{"formula": "Tl4SmY3S8", "sg": "R-3m", "xc": "r2SCAN+rVV10 shifted to the HSE06 gap", "n(0)": 2.57, "ε∞": 6.59, "index of refraction at 589 nm": 2.74, "long-wavelength birefringence": 0.076, "birefringence value (Δn) at λ = 589 nm": 0.096, "direct-transition absorption onset at α = 1 × 10⁴ cm⁻¹ [eV]": 3.25}
{"formula": "Zn2MoO4(SeO3)", "sg": "P21", "xc": "r2SCAN shifted to the HSE06 gap", "n(0)": 1.93, "ε∞": 3.74, "index of refraction at 589 nm": 1.98, "long-wavelength birefringence": 0.016, "birefringence value (Δn) at λ = 589 nm": 0.018, "reciprocal dispersive power": 31}
{"formula": "Na2CeCoF8", "sg": "P2/m", "xc": "r2SCAN+U shifted to the HSE06 gap", "n(0)": 1.61, "ε∞": 2.60, "index of refraction at 589 nm": 1.75, "long-wavelength birefringence": 0.137, "birefringence value (Δn) at λ = 589 nm": 0.423, "direct-transition absorption onset at α = 1 × 10⁴ cm⁻¹ [eV]": 2.03}
{"formula": "C6H18Cl4P2Si", "sg": "P21/c", "xc": "r2SCAN+rVV10 shifted to the HSE06 gap", "n(0)": 1.73, "ε∞": 3.01, "index of refraction at 589 nm": 1.76, "long-wavelength birefringence": 0.017, "birefringence value (Δn) at λ = 589 nm": 0.017, "reciprocal dispersive power": 43}
{"formula": "RbBi2Cl7", "sg": "Cmmm", "xc": "r2SCAN+rVV10 shifted to the HSE06 gap", "n(0)": 2.08, "ε∞": 4.31, "index of refraction at 589 nm": 2.21, "long-wavelength birefringence": 0.083, "birefringence value (Δn) at λ = 589 nm": 0.173, "reciprocal dispersive power": 9.1}
{"formula": "Sr2GdOsO6", "sg": "C2/m", "xc": "r2SCAN shifted to the HSE06 gap", "n(0)": 2.16, "ε∞": 4.66, "index of refraction at 589 nm": 2.28, "long-wavelength birefringence": 0.035, "birefringence value (Δn) at λ = 589 nm": 0.079, "direct-transition absorption onset at α = 1 × 10⁴ cm⁻¹ [eV]": 2.87}
{"formula": "orthorhombic LaScO3", "sg": "Pnma", "xc": "r2SCAN shifted to the HSE06 gap", "n(0)": 2.04, "ε∞": 4.17, "index of refraction at 589 nm": 2.08, "long-wavelength birefringence": 0.034, "birefringence value (Δn) at λ = 589 nm": 0.036, "reciprocal dispersive power": 42, "lab value": "LaScO3 (Pnma): refractive index = 2.15 (film, ellipsometry at 400 nm)"}
{"formula": "Cs2CaPaSe4", "sg": "P2/m", "xc": "r2SCAN+rVV10 shifted to the HSE06 gap", "n(0)": 2.14, "ε∞": 4.56, "index of refraction at 589 nm": 2.24, "long-wavelength birefringence": 0.079, "birefringence value (Δn) at λ = 589 nm": 0.112, "direct-transition absorption onset at α = 1 × 10⁴ cm⁻¹ [eV]": 2.40}
{"formula": "CsLiPaTe3", "sg": "P21/m", "xc": "r2SCAN+rVV10 shifted to the HSE06 gap", "n(0)": 2.27, "ε∞": 5.15, "index of refraction at 589 nm": 2.43, "long-wavelength birefringence": 0.162, "birefringence value (Δn) at λ = 589 nm": 0.234, "direct-transition absorption onset at α = 1 × 10⁴ cm⁻¹ [eV]": 2.30}
{"formula": "CsRbGeSe2S", "sg": "C2/m", "xc": "r2SCAN+rVV10 shifted to the HSE06 gap", "n(0)": 2.06, "ε∞": 4.25, "index of refraction at 589 nm": 2.16, "long-wavelength birefringence": 0.128, "birefringence value (Δn) at λ = 589 nm": 0.148, "direct-transition absorption onset at α = 1 × 10⁴ cm⁻¹ [eV]": 2.98}
{"formula": "SmMoO4F", "sg": "P21/c", "xc": "r2SCAN shifted to the HSE06 gap", "n(0)": 1.94, "ε∞": 3.75, "index of refraction at 589 nm": 1.98, "long-wavelength birefringence": 0.059, "birefringence value (Δn) at λ = 589 nm": 0.065, "reciprocal dispersive power": 32}
{"formula": "Rb6Pd3Br4Cl8", "sg": "Amm2", "xc": "r2SCAN+rVV10 shifted to the HSE06 gap", "n(0)": 1.74, "ε∞": 3.04, "index of refraction at 589 nm": 1.79, "long-wavelength birefringence": 0.231, "birefringence value (Δn) at λ = 589 nm": 0.279, "reciprocal dispersive power": 21}
{"formula": "PbBiO2I", "sg": "I4mm", "xc": "r2SCAN shifted to the HSE06 gap with spin–orbit coupling", "n(0)": 2.59, "ε∞": 6.68, "index of refraction at 589 nm": 2.91, "long-wavelength birefringence": 0.163, "birefringence value (Δn) at λ = 589 nm": 0.323, "direct-transition absorption onset at α = 1 × 10⁴ cm⁻¹ [eV]": 2.20}
{"formula": "NbP2Se6", "sg": "P1", "xc": "r2SCAN+rVV10 shifted to the HSE06 gap", "n(0)": 3.10, "ε∞": 9.60, "index of refraction at 589 nm": 3.66, "long-wavelength birefringence": 0.433, "birefringence value (Δn) at λ = 589 nm": 0.527, "direct-transition absorption onset at α = 1 × 10⁴ cm⁻¹ [eV]": 1.18}
{"formula": "C3H2CuN7", "sg": "P21/c", "xc": "r2SCAN+rVV10 shifted to the HSE06 gap", "n(0)": 1.94, "ε∞": 3.75, "index of refraction at 589 nm": 2.00, "long-wavelength birefringence": 0.369, "birefringence value (Δn) at λ = 589 nm": 0.408, "reciprocal dispersive power": 18}
{"formula": "RbKP3", "sg": "Fmmm", "xc": "r2SCAN+rVV10 shifted to the HSE06 gap", "n(0)": 2.47, "ε∞": 6.09, "index of refraction at 589 nm": 3.08, "long-wavelength birefringence": 0.715, "birefringence value (Δn) at λ = 589 nm": 1.553, "direct-transition absorption onset at α = 1 × 10⁴ cm⁻¹ [eV]": 1.68}